Simulation summary

rev-vdW-DF2 gives GaCuTe₂ (P3m1) a V/N of 28.7 A^3/atom.

DFT-r2SCAN predicts that Bi₇La₃ (Cmmm) has a V/N of 32.0 A^3/atom.

DFT-PBEsol gives TaLi₃O₄ (C2/m) a V/N of 9.3 A^3/atom. In experiments on TaLi3O4 (C2/c), the volume is 9.43 Å³/atom (293 K, diffraction).

DFT-PBEsol predicts that KNCO (R3m) has a V/N of 19.7 A^3/atom.

PET-OMAD-S (machine-learned potential) predicts that Ga₃CuSc₂ (P3m1) has a V/N of 16.7 A^3/atom.

PET-MAD-S 1.6 (machine-learned potential) gives Cd₅S₄Se (I4̄) a V/N of 26.0 A^3/atom.

DFT-r2SCAN gives NiMnCo₆Fe₈ (Fmmm) a V/N of 11.5 A^3/atom.

DFT-r2SCAN gives Sn₃Sr₂O₈ (C2/m) a V/N of 14.9 A^3/atom.

DFT-PBEsol predicts that Rh₅ZrSc₄ (P4/mmm) has a V/N of 16.4 A^3/atom.

DFT-PBEsol gives ZrYN₂ (R3̄m) a V/N of 12.8 A^3/atom.

DFT-r2SCAN gives W₅As₄ (I4/m) a V/N of 16.9 A^3/atom.

DFT-PBEsol gives Zn₃Sc₄Si (R3̄m) a V/N of 17.6 A^3/atom.

DFT-PBEsol predicts that Al₂AgCuSTe₃ (P1) has a V/N of 25.8 A^3/atom.

r2SCAN+SOC predicts that Hf2Zr2Zn2In5 (Pm) has a V/N of 20.6 A^3/atom.

DFT-r2SCAN gives Ni₄Pt₃Co₂ (C2/m) a V/N of 12.4 A^3/atom.

DFT-r2SCAN predicts that SnZnTl₂Se₄ (I4̄2m) has a V/N of 27.7 A^3/atom.